Simulation summary

formula & space group & case & theory & remark & highest Γ-point phonon frequency [cm^-1] & measured \\
\hline
Sn$_3$SeS & Cmcm & - & DFT (r2SCAN) & without LO-TO splitting & 212 & - \\
AlBAs2 & P-4m2 & - & DFT-LDA & without LO-TO splitting & 629 & - \\
chalcostibite CuSbS$_2$ & - & -1.6% uniaxial strain parallel to [010] & DFT (PBEsol) & without LO-TO splitting & 348 & CuSbS2 (orthorhombic chalcostibite, Pnma): highest zone-centre phonon 332 cm⁻¹ (film, Raman spectroscopy) \\
Ca$_2$GeTe$_3$ & P-3m1 & - & DFT (PBEsol) & without LO-TO splitting & 222 & - \\
ThNF & R-3m & - & DFT (r2SCAN) & without LO-TO splitting & 560 & - \\
Ti$_3$NbC$_3$N & Amm2 & - & DFT (PBEsol) & without LO-TO splitting & 744 & - \\
Si & P2$_1$/m & at 4 GPa & DFT (PBEsol) & without LO-TO splitting & 565 & Si (diamond cubic, Fd-3m) at ambient pressure: highest zone-centre phonon 520 cm⁻¹ (single crystal, micro-Raman) \\
Sr2LuPO6 & Fm-3m & - & SevenNet-0 (machine-learned potential) & without LO-TO splitting & 818 & - \\